DFT results

Formula & Space group & System & Functional & Remark & Result & measured \\
\hline
spinel CuRh2S4 & Fd-3m & - & DFT-PBE & - & V/N 17.2 A^3/atom & volume 16.76 Å³/atom (diffraction) \\
beta-LiAlO2 & - & - & SevenNet-l3i5 (machine-learned potential) & - & ΔHf -2.75 eV per atom & LiAlO2 (phase not stated): formation enthalpy -1190 kJ/mol, or -3.083 eV/atom (298 K) \\
ordered Hf0.75Zr0.25O2 & Amm2 & neutral oxygen vacancy (site 5 of 6), 24-site supercell & DFT-PBEsol & - & max. displacement of host atoms 0.076 Å & - \\
L10 MnGa (110) surface & P4/mmm & 5.8-Å-thick slab & AM05 & - & electronic DOS in a window of about ±0.2 eV centered on the Fermi energy 0.889 states/eV per atom; spin polarisation near the Fermi level -29.30 %; maximum site-projected spin moment 3.312 μ_B & - \\
tetragonal MoO2 & - & neutral oxygen vacancy, 24-site supercell & LAK & - & electronic DOS in a window of about ±0.4 eV centered on the Fermi energy 0.326 states/eV per atom; spin polarisation near the Fermi level 62.80 %; net spin magnetization integrated over the cell 9.522 μ_B; maximum site-projected spin moment 1.990 μ_B & - \\
half-Heusler TaCoSb & - & neutral antimony vacancy, 24-atom supercell, referenced to the pure elements & DFT-r2SCAN & doubtful: it includes the strain energy of another functional's geometry & formation enthalpy 0.86 eV & - \\
antifluorite Li2S & Fm-3m & neutral hydrogen interstitial defect, 48-atom simulation cell, S-rich chemical potentials & DFT-PBEsol & - & formation enthalpy 1.93 eV & - \\
W2MoGeSi5 & Cm & neutral germanium antisite on the silicon site (next to 1 Mo, 5 Si and 4 W), 27-atom supercell, referenced to the pure elements & DFT-PBEsol & - & formation enthalpy 0.69 eV & - \\
CuSb2AlTe5 & P3m1 & - & PBE+D3(BJ) & - & length of lattice vector a 4.117 Å; lattice constant c 16.36 Å & - \\
CaB2H8 & P42/m & Zn substituting for B, 25% Zn & DFT-PBEsol & - & lattice constant c 4.184 Å; ⟨dNN⟩ (dopant site, 4-fold coordination) 1.759 Å; ΔV/V (per-atom volumes) 7.099 % & - \\
ordered GaTe0.25Se0.75 & P2/m & - & GLLB-SC & doubtful & electron effective mass m* 0.19 m_0 & - \\
TaWCo6 & P-6m2 & +0.75% biaxial strain in the (0001) plane & DFT-PBE & - & electronic DOS in a window of about ±0.4 eV centered on the Fermi energy 0.890 states/eV per atom & - \\